Simulation summary

1. TiP-type HfP: r²SCAN, from the Fermi surface mean plasma frequency 3.31 eV
2. NaSc(TeO3)2 [R3]: HSE06+D3 net magnetic moment μ 0.00 μB/atom
3. Gd<sub>2</sub>Y<sub>2</sub>O<sub>4</sub>TeF<sub>2</sub> [P2<sub>1</sub>/c]: r2SCAN meta-GGA modulus of rigidity (G) 46 GPa, elastic modulus 118 GPa
4. AlGe<sub>2</sub>As [Pmn2<sub>1</sub>]: r²SCANh calculated minimum direct band gap 1.41 eV, calculated E<sub>gap</sub> with SO coupling 1.32 eV, mass per unit volume 4.50 g/cm^3, decomposition energy (negative if stable) 41 meV per atom
5. ScTaB<sub>4</sub> [P6/mmm]: r2SCAN meta-GGA transport spin polarisation P<sub>t</sub> (negative for minority spin) 0.00 %, ω<sub>p</sub>,min over all directions 3.76 eV, intraband plasma frequency maximised over crystal directions 4.92 eV, ρλ figure of merit 19.0 10⁻¹⁶ Ω m², ρλ along the best axis 16.1 10⁻¹⁶ Ω m², (ρλ)_max (worst axis) 29.7 10⁻¹⁶ Ω m²
6. α-CaSiN<sub>2</sub>: r2SCAN meta-GGA net magnetic moment μ 0.00 μB/atom
7. Pd<sub>5</sub>Te<sub>4</sub> [Pmm2]: r²SCAN, from the Fermi surface mean plasma frequency 3.16 eV
8. LaRu<sub>2</sub>As<sub>2</sub> [I4/mmm]: r2SCAN meta-GGA net magnetic moment μ 0.00 μB/atom
9. Sn<sub>3</sub>S<sub>4</sub> [C2/m]: r²SCAN+rVV10 bulk modulus 40 GPa
10. K<sub>2</sub>TiCl<sub>6</sub> [P2<sub>1</sub>/c], NSP calculation: r²SCAN+U+rVV10 formation energy from the elements -2.04 eV per atom [measured: K2TiCl6 (Fm-3m): formation enthalpy -1747 kJ/mol]
11. IrGeP [Pmn21], temperature: 300: HSE06 hybrid DFT phonon thermal conductivity in the direction of highest conductivity at room temperature from HSE06 Boltzmann transport calculations 36.99 W/m-K, orientation-averaged phonon thermal conductivity at room temperature excluding phonon-isotope scattering (BTE with the HSE06 hybrid functional) 37.54 W/m-K, relative weight of the four-phonon channel in the scattering of phonons that carry heat, from HSE06-based Boltzmann transport at room temperature 3.0 %, phonon mean-free-path at a normalised accumulated thermal conductivity of 0.5 at room temperature (Peierls–Boltzmann equation, HSE06) 117.6 nm, HSE06 lattice thermal conductivity in the a direction at room temperature from the phonon BTE 36.99 W/m-K, lattice thermal conductivity κ<sub>b</sub> at room temperature from HSE06 BTE calculations 30.69 W/m-K
12. AlSi<sub>4</sub>C<sub>4</sub>N [R3m]: an optimally tuned hybrid calculated electronic band gap 1.38 eV
13. Sn<sub>4</sub>Bi [R-3m]: r2SCAN meta-GGA modulus of rigidity (G) 22 GPa, elastic modulus 57 GPa
14. Pb3BiNiNb3O13 [Pc], temperature: 300: r2SCAN meta-GGA 4ph scattering rate Γ<sub>4ph</sub> normalised by the total rate for heat-carrying modes at room temperature (BTE with r2SCAN force constants) 21.6 %, phonon mean-free-path at a normalised accumulated thermal conductivity of 0.5 at room temperature (Peierls–Boltzmann equation, r²SCAN) 1.2 nm
15. Sr<sub>2</sub>RhVO<sub>6</sub> [I4/m]: r2SCAN meta-GGA mass per unit volume 6.08 g/cm^3, decomposition energy (negative if stable) 85 meV per atom, cohesion energy 5.57 eV per atom
16. alpha-GeSe, NSP calculation: r²SCAN+rVV10 V/N 23.6 Å3/atom [measured: GeSe (Pnma): volume 22.57 Å³/atom (diffraction)]
17. wurtzite LiF: r2SCAN meta-GGA hydrostatic charge constant (d<sub>h</sub>) 4.7 pC/N, minimum principal strain per unit electric field along the polar axis -13.3 pC/N, highest piezoelectric charge constant in shear 36.4 pC/N, maximum thickness-shear electromechanical coupling coefficient k² 34.3 %
18. Si2C [P43212], (100) surface: r2SCAN meta-GGA (remark: may be polar) E<sub>surf</sub> 1.73 J m-2
19. spinel CdAl<sub>2</sub>S<sub>4</sub>: r²SCAN+rVV10 mass per unit volume 3.62 g/cm^3, decomposition energy (negative if stable) -26 meV per atom, cohesion energy 4.16 eV per atom [measured: density 3.65 g/cm³ (spinel, phase made at high pressure)]
20. TaIrSi [Pnma]: a learned potential, quasi-harmonic to first order, on a structure that the potential relaxed and DFT didn't linear thermal expansion coefficient α<sub>c</sub> at room temperature calculated with a machine learning interatomic potential 6.4 ppm/°C
21. Si<sub>2</sub>TeS [P1]: r²SCAN+rVV10 net magnetic moment μ 0.00 μB/atom
22. Ac<sub>2</sub>O<sub>3</sub> [Cmcm]: r2SCAN meta-GGA formation energy from the elements -3.59 eV per atom
23. LuAlTeO<sub>6</sub> [P312]: HSE06 hybrid DFT net magnetic moment μ 0.00 μB/atom
24. TiTa2Nb3Sn2 [C2]: r2SCAN meta-GGA modulus of rigidity (G) 32 GPa, elastic modulus 91 GPa